Ag2MoTe4O12 (C2/c): calculated and measured properties

Volume: calculated: DFT (r2SCAN) 14.88 Å³/atom | expt.: 14.84 Å³/atom (293 K, diffraction)